vdW-DF-C09 gives silver indium telluride (AgInTe2) (I-42d) an atomic volume of 33.9 A^3/atom. When it is measured, the volume is 33.02 Å³/atom (diffraction).
DFT (PBEsol) predicts that alpha-cristobalite silica (P41212) has a Debye temperature (elastic) of 546.0 K. When SiO2 (P41212) is measured, the Debye temperature is 475 K (cristobalite, low-temperature limit).